We ran DFT-r2SCAN on TaRhCoCd [I-4m2] and found that its ρ_calc is 12.64 g cm⁻³, its average distance from each atom to its closest neighbor is 2.702 Å, its a-axis length is 4.176 Å, its unit-cell parameter c is 6.859 Å and its ⟨dNN⟩ (Cd site, 12-fold coordination) is 2.785 Å.
When NaSbO3 (sodium antimonate) [Cmcm] (+2% uniaxial strain along [010], other dimensions held) is calculated with optB88-vdW (remark: doubtful), the harmonic mean of the directional hole effective masses is 1.653 m₀.
When Nb2PtPd3 [Pmm2] (+1.5% biaxial strain in the (100) plane, other dimensions held) is calculated with DFT-r2SCAN, the D(E) averaged from about 0.2 eV below to about 0.2 eV above EF is 0.611 states/eV per atom, the strain energy per atom is 10.93 meV atom⁻¹ and the mean in-plane stress (negative in compression) is 7.317 GPa.
When KLaZrSnO6 [I-4] (+1% biaxial strain in the (110) plane) is calculated with CHGNet 0.3.0 (machine-learned potential), the V/N is 14.2 Å³ per atom.
When PuMn2 (Fd-3m) is measured, the volume is 16.14 Å³/atom (diffraction). When PuMn2 [P63/mmc] is calculated with DFT (LDA) (remark: doubtful), the V/N is 13.5 Å³ per atom.
When TaMoSi2C4 [P3m1] is calculated with PET-OMat-S (machine-learned potential), the V/N is 12.0 Å³ per atom.
When ZrSn2Se3S3 [R3] is calculated with rev-vdW-DF2 (remark: doubtful: the gap is so narrow that the bands may be inverted), the effective mass of electrons is 0.56 m₀.
We ran DFT-r2SCAN on V2Ni3 [I4/mmm] and found that its E_f is -0.15 eV atom⁻¹.
When FePdS2 [P-6m2] is calculated with DFT-PBEsol (remark: doubtful), the magnetization M is 0.27 Bohr magnetons per atom.
When Eu2AgAuAs2 [P-6m2] is calculated with DFT-r2SCAN, the V/N is 23.5 Å³ per atom.
When BaMg2P2O8 [P-3] is calculated with SevenNet-0 (machine-learned potential) (remark: without LO-TO splitting), the ω_max(Γ) is 1136 cm^-1.
When Ca3Ta2O3Te4 [P63] is calculated with DFT-r2SCAN (remark: doubtful: the average over energy may be far from the value at the Fermi level itself, and can even change the other way), the D(E) averaged from about 0.4 eV below to about 0.4 eV above EF is 0.301 states/eV per atom.
When NiZn7 [Fm-3m] (-3.6% biaxial strain in the (111) plane) is calculated with DFT (LDA), the D(E) averaged from about 0.2 eV below to about 0.2 eV above EF is 0.294 states/eV per atom.
When Y2CoAuO6 [R-3] is calculated with DFT-r2SCAN, the E_f is -2.19 eV atom⁻¹.
We ran HISS on TaW3Cu2 [Cmmm] and found that its calculated VBM–CBM gap is 0.00 eV.
When Sc4Fe2O [I4/mmm] is calculated with DFT-PBEsol, the V/N is 16.4 Å³ per atom.